* In<sub>4</sub>NPAs<sub>2</sub> in P3m1: DFT (r2SCAN) electronic density of states near the Fermi level (within about 0.2 eV) 0.080 states/eV per atom
* ZrAuAl in P-6m2: DFT (r2SCAN) electronic density of states near the Fermi level (within about 0.2 eV) 0.526 states/eV per atom, Fermi-surface average of v<sub>F</sub> 4.658 10⁵ m/s, orientationally averaged unscreened plasma frequency 4.268 eV, intraband plasma energy for polarisation parallel to the basal plane 3.711 eV, ħω_p,c 5.207 eV, orientationally averaged ρλ figure of merit 14.35 10⁻¹⁶ Ω m²
* YCoAl<sub>5</sub> in P4/mmm: r2SCAN+rVV10 (remark: doubtful: it includes the strain energy of another functional's geometry) ΔE<sub>f</sub> -0.46 eV per atom
* monoclinic ZnWO<sub>4</sub>: DFT (r2SCAN) volume 11.0 Å³ per atom [experiment: volume 11.07 Å³/atom (293 K, diffraction)]
* Ca<sub>2</sub>BaTe<sub>3</sub> in P-3m1: DFT (r2SCAN) ΔE<sub>f</sub> -1.96 eV per atom
* MgMnSi in P4/nmm: DFT (r2SCAN) volume 15.7 Å³ per atom
* Na3Ba3P2Sb in P-62m: DFT-PBEsol ΔE<sub>f</sub> -0.82 eV per atom
* CrVO4-type InPO4 in Cmcm: hybrid DFT (HSE06) ΔE<sub>f</sub> -2.13 eV per atom
* Sr2PbO4-type Cd<sub>2</sub>SnO<sub>4</sub>, +2.4% biaxial (100) strain at constant perpendicular cell length: DFT-PBEsol ΔE vs. the undeformed cell 13.86 meV/atom, mean in-plane stress σ<sub>∥</sub> (positive = tensile) 6.896 GPa
* MgAlB<sub>4</sub> in P6/mmm: TM volume 8.8 Å³ per atom
* LiInZrSe<sub>3</sub> in P2<sub>1</sub>/m: hybrid DFT (HSE06) calculated E<sub>g</sub> (direct) 0.953 eV, direction-averaged hole mass m<sub>h</sub> (harmonic mean) 0.439 m₀
* Cs<sub>2</sub>TlPO<sub>4</sub> in Imm2: mTASK (remark: doubtful) direction-averaged hole mass m<sub>h</sub> (harmonic mean) 3.729 m₀